compound; space group; system; theory; remark; result; measured
cubic perovskite CoLaO3; -; -; AM05; doubtful; magnetization M 0.3 μB per atom; "CoLaO3 (perovskite, pseudocubic): saturation moment per atom = 0.7 μB (10 K, per Co, at 25 kOe in plane; epitaxial film, tensile-strained on SrTiO3/Si(100), SQUID magnetometry)"
AlAsB2P2; P3m1, trigonal; +2.4% strain along the [0001] axis, no transverse cell relaxation; GW (G₀W₀@PBE); -; calculated lowest direct band-gap energy E_dir 2.411 eV; -
BiNbO4; Cmmm; at 16 GPa; GGA-PBE; -; calculated lowest direct band-gap energy E_dir 1.036 eV; BiNbO4 (P-1): optical gap = 3.36 eV (at an unstated temperature, by diffuse reflectance, on a polycrystal)
Zn2V2CrO8; Cmce; -; PBE+U; -; magnetization M 0.3 μB per atom; -
FeNi; R-3m, rhombohedral; -; GGA-PBEsol; -; "density of electronic states g(E) within roughly 0.2 eV on either side of the Fermi level 0.918 states/eV per atom; Fermi velocity averaged over the Fermi surface 3.473 10⁵ m/s; spin polarization near E_F -44.60 %; largest atomic spin magnetic moment 2.379 μ_B; ΔE relative to the CsCl-type structure -95.03 meV atom⁻¹"; FeNi (alloy, Fm-3m): ordered moment = 2.6 μB (for Fe, neutron diffuse scattering)
ordered Sn0.5Ge0.5O; P4mm, tetragonal; -; rev-vdW-DF2; -; "unit-cell edge length a 3.724 Å; unit-cell parameter c 4.616 Å; density 5.794 g/cc; average nearest-neighbor distance 2.136 Å"; -
ordered InP0.5Sb0.5; P3m1, trigonal; +1% biaxial strain parallel to (0001); LDA; -; strain along the (0001) plane normal -0.547 %; -
AlBN2; R3m, rhombohedral; at the lattice parameters of SbBN2; r2SCAN+rVV10; -; calculated bandgap energy 3.2 eV; -
InGa3O6; Cm; -; PBEsol+D3(BJ); -; electron band mass 0.20 m0; -
anatase O2Ti; I4_1/amd, tetragonal; +1.5% biaxial strain parallel to (100); GFN1-xTB (tight binding); doubtful; electron band mass 1.08 m0; unstrained O2Ti (anatase, I41/amd): electron mass = 1 m_e (approximate)
Ba2HgCuO4; P4/mmm; +0.8% biaxial strain in the (100) plane; PET-OMat-S (machine-learned potential); -; "elastic strain energy 0.879 meV atom⁻¹; mean in-plane stress (negative in compression) 0.943 GPa"; -
pyrochlore Cd2O7Sb2; -; -1% biaxial strain parallel to (001); PET-OMat-S+D3(BJ) (machine-learned potential); -; "elastic strain energy 2.264 meV atom⁻¹; mean in-plane stress (negative in compression) -2.910 GPa"; -
BiGaGeTe4; R3m, rhombohedral; +2% equibiaxial strain in (0001), other strain components zero; LDA; doubtful; density of electronic states g(E) within roughly 0.2 eV on either side of the Fermi level 0.253 states/eV per atom; -
Cu2LuSi2; I4/mmm, tetragonal; -; GGA-PBEsol; -; "density 8.028 g/cc; average nearest-neighbor distance 2.453 Å; unit-cell edge length a 3.865 Å; unit-cell parameter c 9.923 Å; mean distance d_avg of the 16 nearest atoms from the Lu site 3.055 Å"; a = 3.907, c = 9.995 Å (ThCr2Si2 type, powder, 300 K, X-ray diffraction)
ordered W0.5Mo0.5Te2; P-6m2, hexagonal; -; WC; -; calculated lowest direct band-gap energy E_dir 0.828 eV; -
CuAu-ordered Ga2SbAs; P-4m2; -; PET-MAD-S 1.6 (machine-learned potential); -; V/N 26 Å³/atom; -
Cl4FeNi; C2/m, monoclinic; -0.8% axial strain in the [010] direction; rev-vdW-DF2; -; calculated bandgap energy 0.0 eV; -
O3PdSr2; Immm, orthorhombic; -; GGA-PBE; -; calculated lowest direct band-gap energy E_dir 0.478 eV; -
HfO4V; Pc, monoclinic; +1.5% equibiaxial strain in (010), other strain components zero; GGA-PBEsol; -; calculated bandgap energy 0.0 eV; -
3C-CSi; -; -3% biaxial strain parallel to (111); GGA-PBEsol; -; electron band mass 0.29 m0; unstrained CSi (zincblende, F-43m): electron mass = 0.31 m_e
Mo5RuAl2; P-4m2; -0.8% biaxial strain in the (110) plane; SevenNet-0 (machine-learned potential); -; "elastic strain energy 2.107 meV atom⁻¹; mean in-plane stress (negative in compression) -2.834 GPa"; -
GeSi3; R3; -; GGA-PBE; -; "unit-cell edge length a 6.747 Å; unit-cell parameter c 19.31 Å; density 3.079 g/cc; average nearest-neighbor distance 2.376 Å"; -
AlGaInO6Sc; R3, rhombohedral; +1.5% strain along the [0001] axis, no transverse cell relaxation; LDA; -; calculated bandgap energy 3.2 eV; -
HfMo4N6Zr; P-3m1, trigonal; -3% strain along the [0001] axis, no transverse cell relaxation; GGA-PBEsol; -; "density of electronic states g(E) within roughly 0.4 eV on either side of the Fermi level 0.338 states/eV per atom; elastic strain energy 23.80 meV atom⁻¹; axial stress under uniaxial loading (tensile positive) -24.65 GPa"; -
Bi3Rb2; Fmmm, orthorhombic; -; r²SCAN; -; V/N 44 Å³/atom; -
O3SrTi; P4mm, tetragonal; -; GGA-PBEsol; doubtful; optical birefringence (extraordinary minus ordinary) -0.029; O3SrTi (phase not stated): size of the birefringence = 0.001 (single crystal, 99% 18O-substituted, ferroelectric, approximate low-temperature maximum, zero field, rotating analyzer)
SnGeSb4Se8; C2/m; -; rVV10; -; d_avg (Se site to first-shell neighbours) 2.958 Å; -
Al2PAs; R3m; on the lattice of Ga2PAs; GGA-PBEsol; -; compression modulus 84 GPa; -
SnTe8W; P422, tetragonal; at the lattice parameters of TiWTe8; PET-OMat-S (machine-learned potential); without LO-TO splitting; maximum zone-center phonon frequency (no LO-TO splitting) 151 cm^-1; -
ordered Ta1.5Nb0.5O5; Pm, monoclinic; -1.6% biaxial strain parallel to (001); LDA; -; V/N 13 Å³/atom; -
GaN8Sc6Y; Pm, monoclinic; -; HSE; -; calculated bandgap energy 1.1 eV; -
MgNi2P; Pnma; -1% uniaxial strain along [001]; GGA-PBEsol; -; "unit-cell edge length a 6.410 Å; b lattice parameter 6.290 Å; unit-cell parameter c 4.921 Å; density 5.781 g/cc; average nearest-neighbor distance 2.316 Å; shortest Ni–X distance (X in the first shell) 2.225 Å"; MgNi2P (Pnma): a = 6.477, b = 6.364, c = 5.001 Å (Guinier X-ray powder diffraction, on the paper's own axes)